First-principles data

With r²SCAN, we obtain for YC [C2/m] a density of states within about 0.4 eV of the Fermi level of 0.515 states/eV per atom.
Calculations on the Pd<sub>5</sub>Sn<sub>2</sub> (0 1 0) surface [Ibam, #72] (12.5 Å thick) with HISS yield a work function of 4.38 eV.
Calculations on ordered In<sub>0.6</sub>Al<sub>0.4</sub>P<sub>0.2</sub>As<sub>0.8</sub> [Imm2, #44] with HSE yield a lattice constant a of 4.158 Å, a lattice constant b of 4.169 Å, a lattice constant c of 29.46 Å, a density of 4.742 g/cm³, a mean distance to the nearest neighbour of 2.518 Å and a shortest distance between two atoms of 2.425 Å.
With BLYP, we obtain for a Ga substitutional on Zn (Ga<sub>Zn</sub>) (8-fold site) in Ca<sub>4</sub>Zn<sub>3</sub>Sn [R-3m, #166] (1 out of 12) (remark: doubtful: it includes the strain energy of another functional's geometry) a substitution energy of -0.64 eV.
With GGA-PBEsol, we obtain for an In substitutional on Zn (In<sub>Zn</sub>) in cubic ZnO<sub>2</sub> (1 out of 16) a substitution energy of 0.12 eV.
With GGA-PBEsol, we obtain for a neutral H interstitial in SrNiH6 [R-3m] (32-atom cell, from the pure elements) a formation energy of 0.82 eV.
Calculations on a Bi substitutional on Se (Bi<sub>Se</sub>) (site 2 of 4) in a sheet of WMo<sub>2</sub>Se<sub>4</sub>Te<sub>2</sub> (1 out of 12) with r²SCAN (remark: doubtful) yield an electron affinity of 5.22 eV.
Calculations on Mo substituting for Nb (next to 9 Nb and 5 Ta) in Ta2Nb5 [C2/m] (1 in 20) with r²SCAN yield a lattice constant a of 9.868 Å, a lattice constant b of 4.672 Å, a lattice constant c of 5.470 Å, a mean distance from the doped site to its 14 nearest neighbours of 3.028 Å and a change in volume per atom of -0.537 %.
Calculations on TiPdTe<sub>4</sub> [P-3m1, #164] with rVV10 yield a density of states within about 0.4 eV of the Fermi level of 0.701 states/eV per atom.
Calculations on the K<sub>3</sub>OBr (1 0 0) surface [P4/mbm, #127] (7.3 Å thick) with GGA-PBEsol yield a surface energy of 0.24 J/m2.
With HSE, we obtain for CuSnSbSe3 [P21/m] a theoretical smallest direct gap of 0.864 eV and a hole mass (harmonic mean over directions) of 0.297 m_e.
Calculations on HgIn<sub>2</sub>PbI<sub>3</sub>Cl [Cm, #8] with r²SCAN yield a mean distance from Cl to its 2 nearest neighbours of 2.911 Å and a mean distance from I to its 2 nearest neighbours of 3.265 Å.
Measurements on GeS2 (Fdd2) find a = 11.66, b = 22.34, c = 6.86 Å (diffraction, on the paper's own axes). With HSE, we obtain for GeS<sub>2</sub> [Fdd2, #43] (remark: doubtful: two programs disagree under PBEsol) a lattice constant c of 8.325 Å.
With r²SCAN, we obtain for neutral antisite Pd on the In sublattice (Pd<sub>In</sub>) in Zr<sub>3</sub>Pd<sub>2</sub>In [P4/mmm, #123] (supercell of 24 atoms) a density of states within about 0.4 eV of the Fermi level of 0.976 states/eV per atom.
Calculations on LiScI<sub>4</sub> [C2/m, #12] with rVV10 yield a bulk modulus of 18 GPa.
Calculations on the K<sub>2</sub>NaBi (10-10) surface [P6<sub>3</sub>/mmc, #194] (14.8 Å thick) with PET-OMAD-S (machine-learned potential) yield a surface energy of 0.44 J/m2.
Calculations on the SrMnSi (1 0 0) surface [P4/nmm, #129] (3.9 Å thick) with DFT-LDA yield a magnetic moment of 0.80 μB/atom.
With HSE, we obtain for a Mn substitutional on Mo (Mn<sub>Mo</sub>) in TiMoAl<sub>4</sub> [I-4m2, #119] (1 out of 4) a density of states within about 0.4 eV of the Fermi level of 0.382 states/eV per atom, a spin polarisation near the Fermi level of -3.00 %, a net spin moment of the cell of 3.875 μB and a largest spin moment on one atom of 3.904 μB.
With HSE, we obtain for the Y<sub>2</sub>Au<sub>2</sub>Bi (1 0 1) surface [P4/mbm, #127] (10.3 Å thick) (remark: doubtful: it includes the strain energy of another functional's geometry) a surface energy of 1.00 J/m2.
Calculations on the Mg<sub>6</sub>RhAg (1 0 0) surface [I4/mmm, #139] (11.4 Å thick) with r²SCAN yield a work function of 3.98 eV.
Calculations on Ir<sub>2</sub>MnTe<sub>6</sub> [C2/m, #12] with GGA-PBEsol yield a longitudinal speed of sound in a polycrystal of 3.792 km/s, a transverse speed of sound in a polycrystal of 2.256 km/s and an elastic Debye temperature of 260.8 K.
In experiments on BaMoO4 (scheelite, I41/a), the optical gap is 4.5 eV (powder, ball-milled 5 h at 500 rpm, crystallite size 24 nm, UV-Vis absorption). With vdW-DF-cx, we obtain for BaMoO<sub>4</sub> [I4<sub>1</sub>/amd, #141] a theoretical widest gap near the Fermi level of 4.046 eV and a theoretical gap between filled and empty levels of 4.046 eV.
Calculations on TiMo<sub>2</sub>Pt [P4<sub>2</sub>/mmc, #131] with GGA-PBEsol yield a density of states within about 0.4 eV of the Fermi level of 1.118 states/eV per atom.
Calculations on the Sr<sub>4</sub>YTe<sub>5</sub> (1 1 0) surface [I4/m, #87] (7.2 Å thick) with r²SCAN yield a work function of 2.00 eV.